Computed values

| Formula | Space group | Case | Method | Remark | top zone-centre optical mode [cm-1] | experiment |
|---|---|---|---|---|---|---|
| InGa3AlAs5 | R3m | - | PET-OMat-S (machine-learned potential) | without LO-TO splitting | 352 | - |
| trigonal C2PTa | P3m1 | - | PET-MAD-S 1.6 (machine-learned potential) | doubtful: it relaxed to a cell whose proportions differ from the given one's by over 8%; without LO-TO splitting | 763 | - |
| tetragonal Si3Sn | P-4m2 | -3% biaxial strain parallel to (001) | PET-OMat-S (machine-learned potential) | without LO-TO splitting | 466 | - |
| InSb | - | keeping the GaSb lattice | DFT (PBE) | without LO-TO splitting | 213 | unstrained InSb (F-43m): highest zone-centre phonon = 184.8 cm⁻¹ |
| ZrTiO4 | P-4m2 | at 2.5 GPa | rigid-ion Morse (force field) | without LO-TO splitting | 936 | ZrTiO4 (zirconium titanate, Zr/Ti disordered, Pbcn) at ambient pressure: highest zone-centre phonon = 790 cm⁻¹ (powder, Raman spectroscopy) |
| Pb2CGe | P-4m2 | - | DFT (PBE) | without LO-TO splitting | 409 | - |
| AlInSb2 | P-4m2 | +0.75% uniaxial strain along [001] | PET-OMAD-S (machine-learned potential) | without LO-TO splitting | 302 | - |
| hexagonal AgHgN | P-6m2 | - | SevenNet-l3i5 (machine-learned potential) | without LO-TO splitting | 472 | - |
| GaS | - | 2D sheet | PET-MAD-S 1.6 (machine-learned potential) | without LO-TO splitting | 365 | - |
| trigonal Al4As3Sb | P3m1 | - | RPBE+D3 | without LO-TO splitting | 375 | - |
| monoclinic HfO9Pb3Ti2 | Cm | - | DFT-LDA | without LO-TO splitting | 830 | - |
| tetragonal GePb3 | P-4m2 | - | DFT (PBE) | without LO-TO splitting | 160 | - |